Simulation summary

Measurements on Ba2CuTeO6 (I4/m) find a volume of 13.50 Å³/atom (diffraction).
Q: What does SevenNet-l3i5 (machine-learned potential) give for Ba2CuTeO6 (space group I4/mmm)?
A: The volume per atom is 14.3 Å3/atom.